Computed values

Formula, Symmetry, System, Theory, Remark, Volume per atom [Å³/atom], experiment
ScZrIr2, P4/mmm, -, HISS+SOC, -, 17.1, -
WYF6, #225, -, GGA-PBEsol, -, 18.4, -
V2MgS6, #12, -, GGA-PBEsol, -, 22.2, -
Ba2WO5, C2/c, -, MACE-MPA-0 (machine-learned potential), -, 17.2, -
MoTi2Zn, #123, -, vdW-DF3-opt2, -, 15.4, -
GaAgPdBa, #160, -, MACE-MPA-0 (machine-learned potential), -, 25.9, -
Hf3CO2, #139, -, BEEF-vdW, -, 12.3, -
GeSc2Te4, #160, -, optB88-vdW, -, 30.7, -
Ga4PAsSb2, R3m, at 3 GPa, SevenNet-l3i5 (machine-learned potential), -, 24.4, -
Mo2HfCN2, #107, -, r2SCAN+D3(BJ)+SOC, -, 10.9, -
InLi2, #63, -, r²SCAN, -, 18.6, -
PtSnTiSe6, #149, -, rVV10, doubtful: it relaxed to a cell whose proportions differ from the given one's by over 8%, 24.5, -
Ga2InP3, #119, (001) in-plane biaxial strain of -1.2%, r²SCAN, -, 21.7, -
HfNbMo6, P4/mmm, -, PET-OMat-S (machine-learned potential), -, 16.6, -
ordered Hf0.5Zr0.5Hg, #99, -, WC, -, 21.0, -
c-Na3PSe4, -, -, PET-OMAD-S+D3(BJ) (machine-learned potential), -, 21.8, -
Pb5Sb2OTe, #123, -, r²SCAN, -, 30.4, -
SrHfF6, Fm-3m, -, SCAN+rVV10, -, 21.1, "SrHfF6 (P21/c): volume = 15.94 Å³/atom (293 K, diffraction)"
ordered GaTe0.5S0.5, #186, at 1 GPa, DFT-LDA, -, 24.0, -
Ca2SrBaSb2O, #107, -, SevenNet-0 (machine-learned potential), -, 29.9, -
Cr3Si-type Nb3Sb, -, (110) in-plane biaxial strain of +2.4%, vdW-DF3-opt2, -, 18.7, unstrained Nb3Sb (Pm-3n): volume = 18.19 Å³/atom (diffraction)
Al2InZn2, #139, -, HISS, -, 18.6, -
BaSeO3, P21/m, -, PET-OMAD-S (machine-learned potential), -, 17.1, -
BiInO4, #65, (001) in-plane biaxial strain of +0.75%, HSE, -, 13.3, -
NbAg2Au, I4/mmm, -, GGA-PBEsol, -, 16.8, -
CdMg2O3, #71, -, GGA-PBEsol, -, 10.7, -
zinc-blende AlAs, -, (111) in-plane biaxial strain of -1%, PBEsol+D4, -, 22.1, unstrained AlAs (F-43m): volume = 22.67 Å³/atom (diffraction)
KSeO2H, #11, -, GGA-PBEsol, -, 16.6, -
Zn3Fe2, #164, -, HSE, -, 15.8, -
ordered Mo0.75W0.25S3, #1, -, HSE, doubtful: it relaxed to a cell whose proportions differ from the given one's by over 8%, 27.1, -
Co3Si, #194, "ε_[0001] = -1.2%, uniaxial", PET-MAD-S 1.6 (machine-learned potential), -, 10.1, -
Rh3V2, #71, at 8 GPa, HSE, -, 13.0, -